Computed values

Q: What does r²SCAN give for Ga₃AlAs₂Sb₂ [Cmm2, #35]?
A: The unit-cell edge length a is 8.356 Å, the lattice parameter b is 8.361 Å and the cell length c is 5.911 Å.

Task: estimate the HSE06 result for BaZnTiSe₄ [P4/nbm, #125].
Answer: unit-cell edge length a 8.295 Å, cell length c 6.116 Å, ρ_calc 4.470 g/cm3, mean NN distance 2.550 Å and shortest interatomic distance 2.387 Å

Task: estimate the r²SCAN result for Pd_{Si} in TiSi₂ [P3₂12, #153] (1 in 18).
Answer: unit-cell edge length a 4.722 Å, cell length c 6.591 Å, average distance from the impurity site to the 10 nearest atoms 2.694 Å and relative change in volume per atom 1.101 %

Task: estimate the r²SCAN result for TaW5Mo6 [Immm].
Answer: unit-cell edge length a 4.477 Å, lattice parameter b 6.336 Å, cell length c 13.46 Å, ρ_calc 14.58 g/cm3, mean NN distance 2.730 Å and shortest interatomic distance 2.723 Å

Q: What does r²SCAN give for CaNiCN [P4/nmm, #129]?
A: The unit-cell edge length a is 3.441 Å, the cell length c is 7.422 Å, the ρ_calc is 4.715 g/cm3, the mean NN distance is 1.789 Å and the shortest interatomic distance is 1.325 Å.

Q: What does r²SCAN give for Se_{Ga} in zincblende GaP (3.7% Se)?
A: The unit-cell edge length a is 5.469 Å, the average distance from the impurity site to the 4 nearest atoms is 2.544 Å and the relative change in volume per atom is 0.962 %.

Q: What does HSE06 give for orthorhombic BaSi₂ [Pnma, #62]?
A: The unit-cell edge length a is 9.025 Å, the lattice parameter b is 6.724 Å and the cell length c is 11.54 Å.
When it is measured, a = 8.92, b = 6.75, c = 11.57 Å (diffraction, on the paper's own axes).

Q: What does r²SCAN give for Ge_{Cu} in CuO [P4₂/mmc, #131] (1 in 16)?
A: The unit-cell edge length a is 2.902 Å, the cell length c is 5.150 Å, the average distance from the impurity site to the 4 nearest atoms is 1.897 Å and the relative change in volume per atom is 1.016 %.

Q: What does r²SCAN give for Mn₄CuAl₅ [P4/mmm, #123]?
A: The unit-cell edge length a is 2.747 Å and the cell length c is 17.67 Å.

Q: What does r²SCAN give for Cu₅Sn [F-43m, #216]?
A: The unit-cell edge length a is 6.847 Å.

Q: What does r²SCAN+D3(BJ) give for LaI2 [Cm]?
A: The unit-cell edge length a is 7.453 Å, the lattice parameter b is 4.303 Å and the cell length c is 8.004 Å.

Q: What does r²SCAN give for MgCd3Se4 [P-43m]?
A: The unit-cell edge length a is 6.086 Å.

Task: estimate the r²SCAN result for Hf substituting for Lu in LuScCu2O2Se2 [P4mm] (1 in 4).
Answer: unit-cell edge length a 3.729 Å, cell length c 8.728 Å, average distance from the impurity site to the 4 nearest atoms 2.057 Å and relative change in volume per atom -0.689 %

Q: What does r²SCAN+D3(BJ) give for Bi_{S} (next to 2 Sc and 1 Ta) in ScTaS₄ [P2/m, #10] (1 in 16)?
A: The unit-cell edge length a is 6.013 Å, the lattice parameter b is 3.440 Å, the cell length c is 6.304 Å, the average distance from the impurity site to the 3 nearest atoms is 3.096 Å and the relative change in volume per atom is 3.177 %.

Task: estimate the r²SCAN result for Hf_{Ti} in Ti₂AlC MAX phase (1 in 16).
Answer: unit-cell edge length a 3.069 Å, cell length c 13.76 Å, average distance from the impurity site to the 3 nearest atoms 2.203 Å and relative change in volume per atom 1.303 %

Task: estimate the r²SCAN result for Ti2MoC3 [Pnma].
Answer: unit-cell edge length a 6.128 Å, lattice parameter b 4.326 Å and cell length c 9.187 Å